DFT (PBEsol) run on LaCo2Ge2 (I4/mmm) (remark: doubtful: it relaxed to a cell whose proportions differ from the given one's by over 8%) finished: V/N = 16.5 A^3/atom
HSE06 hybrid DFT run on LiO (No. 136) finished: V/N = 9.7 A^3/atom [observed: LiO (P63/mmc): volume 8.37 Å³/atom (diffraction)]
DFT (PBEsol) run on CdMgSTe (No. 160) finished: V/N = 28.3 A^3/atom
HSE06 hybrid DFT run on Sn2Ag (No. 166) finished: V/N = 25.7 A^3/atom
PET-OMat-S (machine-learned potential) run on CrB2 (No. 194) finished: V/N = 7.9 A^3/atom [observed: CrB2 (P6/mmm): volume 7.82 Å³/atom (diffraction)]
PET-OMat-S (machine-learned potential) run on Ta2Ti2CrVC6 (No. 5) finished: V/N = 10.2 A^3/atom
r2SCAN meta-GGA run on MoSe2 (No. 58) finished: V/N = 19.4 A^3/atom
r2SCAN+D3(BJ)+SOC run on AlInSc4N6 (No. 12) finished: V/N = 11.0 A^3/atom
DFT (PBEsol) run on rutile HfO2 (No. 136) finished: V/N = 12.3 A^3/atom [observed: HfO2 (P21/c): volume 11.53 Å³/atom (diffraction)]
PET-OMat-S (machine-learned potential) run on ULi3O4 (No. 139) finished: V/N = 10.7 A^3/atom
AM05+U run on ScGd3O (No. 221) (remark: not the ground state) finished: V/N = 23.1 A^3/atom
DFT (PBEsol) run on Sn2Si7C (No. 160), (0001) in-plane biaxial strain of +0.75% finished: V/N = 20.6 A^3/atom
DFT (PBEsol) run on RhIr2V (No. 123), (110) in-plane biaxial strain of -1% finished: V/N = 13.3 A^3/atom
TM run on Ti2AlC (R-3m) finished: V/N = 13.8 A^3/atom
r2SCAN+rVV10 run on Zr2InS (R3m) finished: V/N = 20.6 A^3/atom
MACE-MPA-0 (machine-learned potential) run on Al3AuSc2 (No. 25) finished: V/N = 18.6 A^3/atom
rVV10 run on SnGeBi2Te5 (No. 160) finished: V/N = 34.7 A^3/atom
PET-OMAD-S (machine-learned potential) run on Zr3N4 (No. 166), (0001) in-plane biaxial strain of +0.8% finished: V/N = 12.1 A^3/atom [observed: unstrained Zr3N4 (I-43d): volume 10.94 Å³/atom (diffraction)]
PET-MAD-S 1.6 (machine-learned potential) run on BaMgAg2Al (I-4m2) finished: V/N = 25.0 A^3/atom
DFT (PBEsol) run on Sn5S2Se2Te (No. 160) finished: V/N = 26.1 A^3/atom
r2SCAN+rVV10 run on PbIn2BaO6 (No. 148) finished: V/N = 17.3 A^3/atom
PET-OMat-S (machine-learned potential) run on GaBNP (P3m1), -3% biaxial strain in the (10-10) plane finished: V/N = 11.5 A^3/atom
PET-OMAD-S (machine-learned potential) run on Zn4Ca3BaGe4 (No. 12) finished: V/N = 22.4 A^3/atom
r2SCANh run on YGdO2F2 (No. 12) finished: V/N = 13.4 A^3/atom
HSE12 run on Ge3Si (R3m), +1% biaxial strain in the (0001) plane finished: V/N = 22.3 A^3/atom
r2SCAN meta-GGA run on V3ZrC4 (No. 221) finished: V/N = 10.0 A^3/atom
SevenNet-0 (machine-learned potential) run on Au2KRbC4 (No. 115) finished: V/N = 27.5 A^3/atom
r2SCAN meta-GGA run on AgCsPo (No. 129) finished: V/N = 38.6 A^3/atom
r2SCAN meta-GGA run on Ga3AlZn4Y2 (No. 21) finished: V/N = 17.9 A^3/atom
SCAN run on BeZr (Cmcm) finished: V/N = 16.1 A^3/atom
r2SCAN meta-GGA run on GeSi10C (No. 156), (0001) in-plane biaxial strain of -2% finished: V/N = 18.1 A^3/atom
DFT (PBEsol) run on Zn4La4As3P (No. 44) finished: V/N = 21.3 A^3/atom